crystal, space group, system, observed, theory, remark, result
Au1 Cs5 O2 Se1, "P4/mmm, tetragonal", -, -, HSE, -, calculated smallest direct gap 2.322 eV; median optical transition energy 7.505 eV
HfW2 intermetallic, "P6_3/mmc, hexagonal", -, -, HSE, -, DOS within ~0.4 eV of EF 0.355 states/eV per atom; GH 104.0 GPa; polycrystalline Young's modulus (Hill) 272.0 GPa; second-order elastic constant C11 396.0 GPa; second-order elastic constant C12 159.0 GPa; second-order elastic constant C13 158.6 GPa
ordered PbS0.4Se0.4Te0.2, "C2/m, monoclinic", under uniaxial strain of -0.75% in the [010] direction, -, r²SCAN, -, volume per atom 29 Å3/atom
Pd5Au intermetallic, "C2/m, monoclinic", -, -, PET-OMat-S (machine-learned potential), without LO-TO splitting, top zone-centre optical mode 202 1/cm
RuPt6Ag3 intermetallic, "P3m1, trigonal", -, -, TM, -, DOS within ~0.2 eV of EF 0.966 states/eV per atom
hafnium aluminum carbide (Hf4AlC3), "P6_3/mmc, hexagonal", cell parameters taken from Hf4InC3, -, r²SCAN, -, DOS within ~0.4 eV of EF 0.213 states/eV per atom
CuZrP2, P4/nmm, -, -, AM05, -, DOS within ~0.2 eV of EF 0.328 states/eV per atom
KNp2Te6, Immm, "+3% biaxial strain in the (001) plane, other dimensions held", -, GGA-PBEsol, -, mean nearest-neighbour distance 3.100 angstrom; d_min(Np–first shell) 3.076 angstrom; first-shell Np bond distance (max.) 3.228 angstrom
Bi2 O10 S3, "C2/c, monoclinic", cell parameters taken from Bi2Se3O10, -, GGA-PBEsol, -, average electron effective mass 1.82 m0
CoB, Pnma, "+1.5% biaxial strain in the (100) plane, other dimensions held", -, LDA, -, DOS within ~0.2 eV of EF 0.206 states/eV per atom
Ir7NiGe4, C2/m, -, -, SevenNet-l3i5 (machine-learned potential), -, volume per atom 15 Å3/atom
ordered Hf0.25Zr0.75S0.75Se1.25, "Cm, monoclinic", applied [010]–[100] shear of +3%, -, SevenNet-0+D3(BJ) (machine-learned potential), -, strain energy 0.539 meV/atom; shear stress 0.238 GPa
ordered Ti0.5Zr0.5S1.75Se0.25, "P3m1, trigonal", cell parameters taken from Hf2Zr2S7Se, -, r2SCAN+D3(BJ), -, median optical transition energy 3.004 eV
FePt4Ni4 intermetallic, "I4/mmm, tetragonal", under uniaxial strain of -2.4% in the [100] direction, -, MACE-MPA-0 (machine-learned potential), -, strain energy 6.186 meV/atom; uniaxial normal stress (compression negative) -6.515 GPa
tetrataenite (FeNi), -, -, "FeNi (alloy, Fm-3m): ordered moment 2.6 μB (for Fe, neutron diffuse scattering)", HSE, -, DOS within ~0.2 eV of EF 0.371 states/eV per atom; spin polarization P close to the Fermi level -48.32 %; largest single-site spin moment (m_max) 3.038 μB
ordered Sc0.25In0.25Al0.5N, "C2/m, monoclinic", -, -, SCAN+rVV10, -, average electron effective mass 0.59 m0
Ca3SeTe2, P-3m1, -, -, GGA-PBEsol, -, heat of formation -1.8 eV/atom
Sr2TeSeV4O16, C2/m, +0.5% uniaxial strain along [100], -, MACE-MPA-0+D3(BJ) (machine-learned potential), -, strain energy 0.058 meV/atom; uniaxial normal stress (compression negative) 0.241 GPa
ordered SrTa0.5Nb0.5NO2, "P4bm, tetragonal", -, -, HSE, -, density 6.771 g/cm³; mean nearest-neighbour distance 2.050 angstrom; unit-cell edge length a 5.571 angstrom; c 8.551 angstrom
ordered Cd0.4Hg0.6S0.4Te0.6, "Imm2, orthorhombic", at 4.5 GPa, -, PET-OMat-S (machine-learned potential), -, volume per atom 24 Å3/atom
vanadium manganese gallium carbide (V3MnGa2C2), "P3m1, trigonal", -, -, WC, -, magnetic moment per atom 0.3 μB/atom
A15 Nb3Ir, -, under uniaxial strain of +0.5% in the [111] direction, unstrained Nb3Ir (Pm-3n): volume 16.92 Å³/atom (diffraction), r²SCAN, -, volume per atom 17 Å3/atom
titanium tantalum vanadium germanide (Ti2TaVGe2), "Immm, orthorhombic", -, -, r2SCAN+SOC, -, DOS within ~0.2 eV of EF 0.513 states/eV per atom
titanium boride (TiB), "Pnma, orthorhombic", "+2.4% biaxial strain parallel to (010), zero out-of-plane strain", -, mBEEF, -, DOS within ~0.2 eV of EF 0.499 states/eV per atom